With DFT (PBEsol), we obtain for LaYAgCu in P4mm a volume of 23.0 Å³/atom.

With PET-OMAD-S (machine-learned potential), we obtain for MgMoN2 in P63/mmc (-1% uniaxial strain along [0001]) a volume of 9.5 Å³/atom. Experimentally, unstrained MgMoN2 (P63/mmc) has a volume of 9.68 Å³/atom (298 K, diffraction).

Calculations on Zn2GaAl3O8 in R-3m with r2SCAN+D4 yield a volume of 9.6 Å³/atom.

With Stillinger-Weber (force field), we obtain for CdZn3Se3Te in P3m1 (-0.75% uniaxial strain along [11-20]) a volume of 25.2 Å³/atom.

Calculations on Ga7AlN5As3 in P3m1 ((0001) plane strained biaxially by -1.5%) with SevenNet-0 (machine-learned potential) yield a volume of 15.5 Å³/atom.

Calculations on LaIrPoO6 in P312 with hybrid DFT (HSE06) yield a volume of 14.5 Å³/atom.

With DFT (PBEsol), we obtain for emplectite (CuBiS2) a volume of 21.2 Å³/atom. In experiments on it, the volume is 21.85 Å³/atom (diffraction).

Calculations on LiLaTe2 in R-3m with SCAN+rVV10 yield a volume of 31.5 Å³/atom.

Calculations on SrMgAu2Ga2 in P-3m1 with DFT (PBEsol) yield a volume of 20.9 Å³/atom.

With EAM (force field), we obtain for ZrNi6Al in P4/mmm (pressure: 4 GPa) a volume of 12.1 Å³/atom.

Calculations on 8H-SiC ((0001) plane strained biaxially by -0.5%) with GFN1-xTB (tight binding) yield a volume of 11.2 Å³/atom. Experiment gives unstrained SiC (8-layer polytype, P63mc) a volume of 10.34 Å³/atom (diffraction).

Calculations on CuAgIn2Se2Te2 in P1 with BEEF-vdW yield a volume of 30.9 Å³/atom.